Computed values

BaCaCuF7 (P2_1/c) | r²SCAN | first-order pressure coefficient of the electronic gap: -18.4 meV/GPa | calculated derivative of the band gap with respect to ln V: 1.09 eV | calculated rate of change of the minimum vertical gap with the natural logarithm of volume: 0.69 eV | logarithmic volume derivative of the magnetic moment: 0.04 | bulk modulus −V(∂P/∂V): 59.0 GPa
V2Si4O11 (P-1) | r2SCAN+U | first-order pressure coefficient of the electronic gap: 5.5 meV/GPa | calculated derivative of the band gap with respect to ln V: -0.48 eV | calculated rate of change of the minimum vertical gap with the natural logarithm of volume: -0.53 eV | logarithmic volume derivative of the magnetic moment: 0.12 | bulk modulus −V(∂P/∂V): 86.9 GPa
C9H16B9CoP2 (P-1) | r2SCAN+rVV10 | first-order pressure coefficient of the electronic gap: -113 meV/GPa | calculated derivative of the band gap with respect to ln V: 1.25 eV | calculated rate of change of the minimum vertical gap with the natural logarithm of volume: 1.43 eV | bulk modulus −V(∂P/∂V): 11.1 GPa
epsilon-GaTe | r2SCAN+rVV10 | first-order pressure coefficient of the electronic gap: -207 meV/GPa | calculated derivative of the band gap with respect to ln V: 4.64 eV | calculated rate of change of the minimum vertical gap with the natural logarithm of volume: 1.32 eV | bulk modulus −V(∂P/∂V): 22.4 GPa [measured: GaTe (C2/m): bulk modulus 30 GPa (lattice constants under pressure)]
V3(PO4)4 (P2_1/c) | r2SCAN+U | first-order pressure coefficient of the electronic gap: 3.9 meV/GPa | calculated derivative of the band gap with respect to ln V: -0.18 eV | calculated rate of change of the minimum vertical gap with the natural logarithm of volume: 0.12 eV | logarithmic volume derivative of the magnetic moment: 0.21 | bulk modulus −V(∂P/∂V): 47.2 GPa
MoF5 (Pbcm) | r2SCAN+U+rVV10 | first-order pressure coefficient of the electronic gap: -19.0 meV/GPa | calculated derivative of the band gap with respect to ln V: 0.28 eV | calculated rate of change of the minimum vertical gap with the natural logarithm of volume: 0.27 eV | logarithmic volume derivative of the magnetic moment: 0.03 | bulk modulus −V(∂P/∂V): 14.7 GPa
NaLi3Si6 (Pnma) | r²SCAN | first-order pressure coefficient of the electronic gap: -19.6 meV/GPa | calculated derivative of the band gap with respect to ln V: 1.03 eV | calculated rate of change of the minimum vertical gap with the natural logarithm of volume: 0.81 eV | bulk modulus −V(∂P/∂V): 52.8 GPa
Ga2CrMoO6 (C2/c) | r2SCAN+U | first-order pressure coefficient of the electronic gap: 18.3 meV/GPa | calculated derivative of the band gap with respect to ln V: -3.30 eV | calculated rate of change of the minimum vertical gap with the natural logarithm of volume: -3.42 eV | logarithmic volume derivative of the magnetic moment: 0.19 | bulk modulus −V(∂P/∂V): 180 GPa
C12H17NO4S (P2_1) | r2SCAN+rVV10 | first-order pressure coefficient of the electronic gap: 39.6 meV/GPa | calculated derivative of the band gap with respect to ln V: -0.42 eV | calculated rate of change of the minimum vertical gap with the natural logarithm of volume: -0.67 eV | bulk modulus −V(∂P/∂V): 10.7 GPa
Ba2AgTeO6 (I4/m) | r²SCAN | first-order pressure coefficient of the electronic gap: -11.8 meV/GPa | calculated derivative of the band gap with respect to ln V: 1.24 eV | logarithmic volume derivative of the magnetic moment: 0.46 | bulk modulus −V(∂P/∂V): 105 GPa
Ba4HfTi3O12 (I4mm) | r²SCAN | first-order pressure coefficient of the electronic gap: 12.3 meV/GPa | calculated derivative of the band gap with respect to ln V: -1.85 eV | bulk modulus −V(∂P/∂V): 151 GPa
Ba2MnAlS5 (Cmc2_1) | r2SCAN+rVV10 | first-order pressure coefficient of the electronic gap: -23.1 meV/GPa | calculated derivative of the band gap with respect to ln V: 1.06 eV | calculated rate of change of the minimum vertical gap with the natural logarithm of volume: 1.06 eV | logarithmic volume derivative of the magnetic moment: 0.13 | bulk modulus −V(∂P/∂V): 46.0 GPa
Cr2ReO6 (P4_2/mnm) | r2SCAN+U | first-order pressure coefficient of the electronic gap: -2.4 meV/GPa | calculated derivative of the band gap with respect to ln V: 0.57 eV | calculated rate of change of the minimum vertical gap with the natural logarithm of volume: 2.88 eV | logarithmic volume derivative of the magnetic moment: 0.14 | bulk modulus −V(∂P/∂V): 235 GPa
AgMgPO4 (I-4) | r²SCAN | first-order pressure coefficient of the electronic gap: -3.5 meV/GPa | calculated derivative of the band gap with respect to ln V: 0.26 eV | calculated rate of change of the minimum vertical gap with the natural logarithm of volume: -0.30 eV | bulk modulus −V(∂P/∂V): 74.5 GPa
Gd3TaO7 (P-1) | r²SCAN | first-order pressure coefficient of the electronic gap: -13.3 meV/GPa | calculated derivative of the band gap with respect to ln V: 2.13 eV | calculated rate of change of the minimum vertical gap with the natural logarithm of volume: 1.97 eV | logarithmic volume derivative of the magnetic moment: 0.03 | bulk modulus −V(∂P/∂V): 161 GPa
ZnC8O4F4·4H2O (P-1) | r2SCAN+rVV10 | first-order pressure coefficient of the electronic gap: -129 meV/GPa | calculated derivative of the band gap with respect to ln V: 2.96 eV | calculated rate of change of the minimum vertical gap with the natural logarithm of volume: 2.96 eV | bulk modulus −V(∂P/∂V): 22.9 GPa
BaZnMn2F8 (P2/m) | r2SCAN+U | first-order pressure coefficient of the electronic gap: -6.9 meV/GPa | calculated derivative of the band gap with respect to ln V: 0.34 eV | calculated rate of change of the minimum vertical gap with the natural logarithm of volume: 0.57 eV | logarithmic volume derivative of the magnetic moment: 0.01 | bulk modulus −V(∂P/∂V): 48.5 GPa
Y3CuGeS7 (P63) | r²SCAN | first-order pressure coefficient of the electronic gap: 26.2 meV/GPa | calculated derivative of the band gap with respect to ln V: -1.64 eV | calculated rate of change of the minimum vertical gap with the natural logarithm of volume: -1.67 eV | bulk modulus −V(∂P/∂V): 62.7 GPa
CuInSeS (Cc) | r²SCAN | first-order pressure coefficient of the electronic gap: 37.8 meV/GPa | calculated derivative of the band gap with respect to ln V: -2.53 eV | calculated rate of change of the minimum vertical gap with the natural logarithm of volume: -2.53 eV | bulk modulus −V(∂P/∂V): 67.0 GPa
ZnTiNb2O8 (P2) | r²SCAN | first-order pressure coefficient of the electronic gap: 2.4 meV/GPa | calculated derivative of the band gap with respect to ln V: -0.41 eV | calculated rate of change of the minimum vertical gap with the natural logarithm of volume: -0.90 eV | bulk modulus −V(∂P/∂V): 172 GPa
CeSc3(BO3)4 (R32) | r2SCAN+U | first-order pressure coefficient of the electronic gap: -0.1 meV/GPa | calculated derivative of the band gap with respect to ln V: 0.02 eV | calculated rate of change of the minimum vertical gap with the natural logarithm of volume: -0.01 eV | logarithmic volume derivative of the magnetic moment: 0.03 | bulk modulus −V(∂P/∂V): 154 GPa
C14H11KO4 (C2/c) | r2SCAN+rVV10 | first-order pressure coefficient of the electronic gap: -210 meV/GPa | calculated derivative of the band gap with respect to ln V: 2.75 eV | calculated rate of change of the minimum vertical gap with the natural logarithm of volume: 2.08 eV | bulk modulus −V(∂P/∂V): 13.1 GPa
AgPdF4 (C2/m) | r²SCAN | first-order pressure coefficient of the electronic gap: -39.5 meV/GPa | calculated derivative of the band gap with respect to ln V: 2.53 eV | calculated rate of change of the minimum vertical gap with the natural logarithm of volume: 1.07 eV | logarithmic volume derivative of the magnetic moment: -0.17 | bulk modulus −V(∂P/∂V): 64.0 GPa
MnPtO4 (P2_1/c) | r2SCAN+U | first-order pressure coefficient of the electronic gap: 14.0 meV/GPa | calculated derivative of the band gap with respect to ln V: -3.21 eV | calculated rate of change of the minimum vertical gap with the natural logarithm of volume: -4.21 eV | logarithmic volume derivative of the magnetic moment: 0.59 | bulk modulus −V(∂P/∂V): 229 GPa
C16H10O10Zn2 (P-1) | r2SCAN+rVV10 | first-order pressure coefficient of the electronic gap: -91.7 meV/GPa | calculated derivative of the band gap with respect to ln V: 1.98 eV | calculated rate of change of the minimum vertical gap with the natural logarithm of volume: 2.03 eV | bulk modulus −V(∂P/∂V): 21.6 GPa
Cs2RbNbTe4 (I-42m) | r2SCAN+rVV10 | first-order pressure coefficient of the electronic gap: -57.4 meV/GPa | calculated derivative of the band gap with respect to ln V: 0.73 eV | calculated rate of change of the minimum vertical gap with the natural logarithm of volume: 0.73 eV | bulk modulus −V(∂P/∂V): 12.8 GPa
In2SnO5 (Pnma) | r²SCAN | first-order pressure coefficient of the electronic gap: 33.2 meV/GPa | calculated derivative of the band gap with respect to ln V: -5.86 eV | calculated rate of change of the minimum vertical gap with the natural logarithm of volume: -6.63 eV | bulk modulus −V(∂P/∂V): 176 GPa
AgIrF6 (R-3) | r²SCAN | first-order pressure coefficient of the electronic gap: -27.5 meV/GPa | calculated derivative of the band gap with respect to ln V: 0.54 eV | calculated rate of change of the minimum vertical gap with the natural logarithm of volume: 0.39 eV | logarithmic volume derivative of the magnetic moment: 0.38 | bulk modulus −V(∂P/∂V): 19.5 GPa
FeSi-type RuSi | r²SCAN | first-order pressure coefficient of the electronic gap: 2.0 meV/GPa | calculated derivative of the band gap with respect to ln V: -0.45 eV | calculated rate of change of the minimum vertical gap with the natural logarithm of volume: -0.31 eV | bulk modulus −V(∂P/∂V): 222 GPa
YTiBO5 (C2/c) | r²SCAN | first-order pressure coefficient of the electronic gap: 16.2 meV/GPa | calculated derivative of the band gap with respect to ln V: -2.94 eV | calculated rate of change of the minimum vertical gap with the natural logarithm of volume: -2.30 eV | bulk modulus −V(∂P/∂V): 181 GPa
ZnVAsO6 (P-31c) | r²SCAN | first-order pressure coefficient of the electronic gap: -2.3 meV/GPa | calculated derivative of the band gap with respect to ln V: 0.35 eV | calculated rate of change of the minimum vertical gap with the natural logarithm of volume: 0.85 eV | bulk modulus −V(∂P/∂V): 151 GPa
cubic double perovskite Sr2ZnWO6 | r²SCAN | first-order pressure coefficient of the electronic gap: -17.1 meV/GPa | calculated derivative of the band gap with respect to ln V: 2.62 eV | bulk modulus −V(∂P/∂V): 154 GPa